First-principles data

Ag<sub>3</sub>AuSb<sub>4</sub>Te<sub>4</sub> (space group P1, no. 1), Cm ordering by PET-OMat-S (machine-learned potential) → volume 29.3 Å³ per atom
In<sub>2</sub>Ga<sub>2</sub>Te<sub>3</sub>O<sub>3</sub> (space group Cm, no. 8) by HSE06+D3(BJ) → theoretical band gap 0.00 eV
C<sub>10</sub>H<sub>10</sub>Cl<sub>2</sub>HgN<sub>6</sub>O<sub>2</sub> (space group P-1, no. 2), under 3 GPa pressure by DD-RSH-CAM → theoretical band gap 4.86 eV
In5N4P (space group R3m), -1% uniaxial strain along [11-20] by DFT (r2SCAN) → density of states within about 0.2 eV of the Fermi level 0.062 states/eV per atom, energy relative to the unstrained cell 0.704 meV/atom, uniaxial stress, positive in tension -1.266 GPa
CoCuAs (space group F-43m, no. 216) by DFT (r2SCAN) → density of states within about 0.2 eV of the Fermi level 0.858 states/eV per atom, mean Fermi velocity 4.396 10⁵ m/s, shear modulus (Hill average) 31.74 GPa, Young's modulus (Hill average) 88.98 GPa, elastic constant C11 175.5 GPa, elastic constant C12 138.4 GPa
Fr3CuAg2P2 (space group C2/m) by DFT-PBEsol (remark: doubtful) → mean electronic relative permittivity 7.657, long-wavelength refractive index (mean over directions) 2.767
cubic nickel diphosphide by DFT-PBEsol → volume 13.1 Å³ per atom [experiment: NiP2 (C2/c): volume = 14.50 Å³/atom (diffraction)]
stannite Cu<sub>2</sub>HgSnSe<sub>4</sub> (space group I-42m, no. 121), (001) biaxial strain, ε = +2% by MVS → median energy of the optical transitions 3.575 eV
Sc<sub>2</sub>CoSn (space group P4/mmm, no. 123) by DFT (r2SCAN) (remark: doubtful: it relaxed to a cell whose proportions differ from the given one's by over 8%) → bulk modulus 87 GPa
L12 FePd3 (space group Pm-3m), -2.4% uniaxial strain along [110], other dimensions held by hybrid DFT (HSE06) → theoretical band gap 0.00 eV [experiment: unstrained FePd3 (Pm-3m): band gap = 0 eV (a metal, no gap)]
C<sub>4</sub>O<sub>6</sub> (space group P2<sub>1</sub>/c, no. 14) by DFT-PBEsol (remark: doubtful) → hole mass (harmonic mean over directions) 5.397 m_e
Sr2Cu2O5 (space group Pbam), -1.2% uniaxial strain along [100] by PET-OMAD-S (machine-learned potential) → volume 12.1 Å³ per atom